Simulation summary

- Ba2EuO3 (P-3m1): r2SCAN atomic volume 19.3 Å³/atom
- Li2ZrTe3 (C2/m): BEEF-vdW atomic volume 26.5 Å³/atom
- CsLi2(OH)3 (P21/m): HSE06 calculated E_gap 6.15 eV
- (10-12)-oriented PrPdP surface (P63/mmc): r2SCAN γ_surf 1.09 J/m²
- Ir4Cd2B3 (P-3m1): r2SCAN+rVV10 E_form -0.06 eV per atom
- La3GdO6 (P3m1): r2SCAN magnetic moment 0.00 Bohr magnetons per atom
- (11-1)-oriented La2Rh2Ga surface (C2/c): r2SCAN E_ads(N) with this run's functional -1.46 eV
- In4P3As on GaInAs2 at +0% strain, cation first: VASP (LAK) (remark: positive if it keeps its carrier in the second material) VB offset 0.320 eV, conduction band offset (CBO) 0.314 eV
- rock-salt CsBr (Fm-3m): r2SCAN E_form -2.02 eV per atom; vs experiment: CsBr (CsCl type, Pm-3m): formation enthalpy -2.04 eV/atom (298 K)
- α-Cs3Sb2Cl9 (P-3m1): r2SCAN+rVV10 atomic volume 32.1 Å³/atom; vs experiment: Cs3Sb2Cl9 (P321): volume 33.68 Å³/atom (diffraction)
- RbAlMo2O8 (P-3): r2SCAN self-trapped hole (STH) binding energy 0.46 eV, self-trapped hole level depth 1.29 eV
- SrRh2Ge2 (I4/mmm): PBE magnetic moment 0.00 Bohr magnetons per atom
- Na4SiO4 (Cmcm): r2SCAN magnetic moment 0.00 Bohr magnetons per atom
- Li8HgCd3Cl16 (Pm): r2SCAN+rVV10 atomic volume 20.4 Å³/atom
- Cu2GeI4 (C2/m): r2SCAN with spin-orbit coupling VB-edge spin splitting Δv from r2SCAN 0.000 meV, r2SCAN Rashba coefficient αR at the valence band maximum 0.00 eV Å, r2SCAN spin splitting at the conduction band minimum 0.000 meV, r2SCAN Rashba coefficient αR at the CBM 0.00 eV Å, r2SCAN VBM valley splitting 0.000 meV
- (100)-oriented ThRu surface (Pm-3m): r2SCAN+rVV10 γ_surf 1.31 J/m²